intermetallic TaNbRu2 (P4/mmm), (001) biaxial strain, ε∥ = -0.8% / vdW-DF-C09 / DOS within ~0.4 eV of EF: 0.817 states/eV per atom
yttrium dodecaboride (Fm-3m) / LDA (remark: doubtful) / DOS within ~0.4 eV of EF: 0.076 states/eV per atom
TaWCN (Pmm2), O substituting for N, under -2% of biaxial strain in the (001) plane (on the ordered crystal's own axes), 12.5% O / PBEsol / DOS within ~0.4 eV of EF: 0.087 states/eV per atom
lanthanum palladium germanide LaPd2Ge2 (I4/mmm), gallium dopant on a germanium site (Ga_Ge), 25% Ga substitution / rSCAN / DOS within ~0.4 eV of EF: 0.587 states/eV per atom
hafnium gallium antimonide Hf2GaSb3 (P-4m2), neutral antimony monovacancy (V_Sb) (8-fold site), 24-atom simulation cell / PBE / DOS within ~0.4 eV of EF: 0.464 states/eV per atom
LaZn3Si2 (P6/mmm) / PBEsol / DOS within ~0.4 eV of EF: 0.409 states/eV per atom
Cd3SSe2 (P-3m1) / PBE (remark: doubtful) / DOS within ~0.4 eV of EF: 0.139 states/eV per atom
NbWSe2Te2 (P3m1), neutral tellurium on the selenium site (Te_Se) (next to 3 Nb), 24-atom simulation cell / PBEsol (remark: doubtful) / DOS within ~0.4 eV of EF: 0.427 states/eV per atom
Ru (Fm-3m) / PBE / DOS within ~0.4 eV of EF: 1.069 states/eV per atom / polarization-averaged intraband plasma energy: 10.69 eV / direction-averaged ρλ: 3.471 10⁻¹⁶ Ω m² [measured: Ru (P63/mmc): product of resistivity and mean free path = 5.06 10⁻¹⁶ Ω m² (film, by Fuchs' model, Fuchs-Sondheimer fit of resistivity against thickness)]
TaSiC2 (P6_3mc) / LDA / DOS within ~0.4 eV of EF: 0.358 states/eV per atom
SnSi7C6Ge2 (Pm), Fe substituting for Si (site 6 of 7), 14.3% Fe / WC / DOS within ~0.4 eV of EF: 0.204 states/eV per atom / spin polarization ratio near the Fermi energy: -26.96 %
yttrium nickel silicide YNi2Si2 (I4/mmm), copper dopant on a nickel site (Cu_Ni), 25% Cu substitution / PBEsol / DOS within ~0.4 eV of EF: 0.495 states/eV per atom
HfTaNbC3 (P3m1), neutral C vacancy (next to 3 Hf and 3 Ta), 24-atom cell / WC / DOS within ~0.4 eV of EF: 0.318 states/eV per atom
RuCu2Al3 (Pmma), Fe substituting for Al (next to 6 Al, 4 Cu and 4 Ru), 1 in 12 / PBEsol / DOS within ~0.4 eV of EF: 0.343 states/eV per atom / spin polarization ratio near the Fermi energy: -4.35 % / M_tot per cell: 3.091 μ_B / maximum local spin moment: 2.679 μ_B
iron (Fm-3m) / PBE (remark: doubtful) / DOS within ~0.4 eV of EF: 1.754 states/eV per atom / Voigt–Reuss–Hill shear modulus: 171.2 GPa / Hill Young's modulus EH: 427.9 GPa / elastic stiffness coefficient c11: 422.3 GPa / elastic stiffness coefficient c12: 216.0 GPa / elastic stiffness coefficient c44: 240.5 GPa [measured: Fe (Im-3m): shear modulus = 80 GPa (99.9+% purity); Fe (α, Im-3m): Young's modulus = 200 GPa]
BaPd2PAs (P4mm), strontium dopant on a barium site (Sr_Ba), 25% Sr substitution / PBEsol (remark: doubtful) / DOS within ~0.4 eV of EF: 0.399 states/eV per atom
tantalum niobium chromium nitride Ta3Nb2CrN6 (P3) / PBEsol / DOS within ~0.4 eV of EF: 0.339 states/eV per atom / spin polarization ratio near the Fermi energy: 51.43 % / mixing enthalpy with respect to P-6 TaNbN2 and P-6 TaCrN2: 49.62 meV atom⁻¹
TaNb2V2N5 (P3m1) / PW91 (remark: doubtful: the average over energy may be far from the value at the Fermi level itself, and can even change the other way) / DOS within ~0.4 eV of EF: 0.160 states/eV per atom
B8 aluminum arsenide (11-20) surface, 5.6 Å thick film / PBEsol / DOS within ~0.4 eV of EF: 0.374 states/eV per atom
AlBNSb (P-6m2) / LDA (remark: doubtful) / DOS within ~0.4 eV of EF: 0.098 states/eV per atom
MnP-type nickel monosilicide (Pnma), gold dopant on a nickel site (Au_Ni), 6.25% Au substitution / PBE / DOS within ~0.4 eV of EF: 0.306 states/eV per atom
cubic Laves phase SrPt2, tantalum dopant on a strontium site (Ta_Sr), 1 in every 8 substituted / SCAN / DOS within ~0.4 eV of EF: 0.548 states/eV per atom
SnSi4C3Ge2 (Cm), boron dopant on a silicon site (B_Si) (site 4 of 4), 1 in every 12 substituted / PBEsol / DOS within ~0.4 eV of EF: 0.124 states/eV per atom
hafnium zirconium chromium nitride HfZrCrN3 (P3m1), neutral chromium monovacancy (V_Cr), 24-atom simulation cell / LDA / DOS within ~0.4 eV of EF: 0.295 states/eV per atom / spin polarization ratio near the Fermi energy: -17.84 % / M_tot per cell: 4.876 μ_B / maximum local spin moment: 1.726 μ_B
SnC3Si8 (Cm) / LDA / DOS within ~0.4 eV of EF: 0.152 states/eV per atom
rock-salt hafnium mononitride, neutral hafnium monovacancy (V_Hf), 32-atom simulation cell / PBEsol / DOS within ~0.4 eV of EF: 0.285 states/eV per atom
ZrHf2C2N (C2) / PBE / DOS within ~0.4 eV of EF: 0.198 states/eV per atom / mixing enthalpy with respect to Immm ZrHf2N3 and Immm ZrHf2C3: -61.74 meV atom⁻¹
tantalum niobium carbide TaNb2C3 (P2/m), bismuth dopant on a tantalum site (Bi_Ta), 1 in every 4 substituted / PBEsol / DOS within ~0.4 eV of EF: 0.325 states/eV per atom
Ca4Si5Ge3 (R3m) / r2SCAN / DOS within ~0.4 eV of EF: 0.228 states/eV per atom / mixing enthalpy with respect to R-3m CaSi2 and R-3m CaGe2: 8.957 meV atom⁻¹
L12 Pt3Pb (Pm-3m), neutral oxygen interstitial (O_i), 32-atom simulation cell / r2SCAN / DOS within ~0.4 eV of EF: 0.406 states/eV per atom
NbSiP (P4/nmm) / LDA / DOS within ~0.4 eV of EF: 0.226 states/eV per atom
intermetallic Mo6AlPt (Pm-3), neutral carbon interstitial (C_i), 32-atom simulation cell / PBEsol / DOS within ~0.4 eV of EF: 0.616 states/eV per atom